CsCl-type rubidium bromide (space group Pm-3m) ([110] axis strained uniaxially by +2.25%) was studied in r2SCANh, where its calculated smallest direct gap equals 5.707 eV. In the lab, unstrained RbBr (rock salt, Fm-3m) shows a band gap of 7.2 eV (mostly low-temperature values).
Within GGA-PBEsol, rutile germania (space group P42/mnm) ([100] axis strained uniaxially by +1.6%) is found to have a lowest optical phonon at the zone centre (negative if imaginary) of 149.6 cm⁻¹.
Within GFN1-xTB (tight binding), α-silicon nitride (space group P31c) ([0001] axis strained uniaxially by +2.4%) is found to have a calculated smallest direct gap of 4.901 eV. Experimentally, unstrained Si3N4 (P31c) has an optical gap of 5.6 eV (powder, diffuse reflectance edge).
Sr2HfSnO6 (space group P4/mmm) was studied in GLLB-SC, where its hole mass (harmonic mean over directions) equals 1.477 m_e.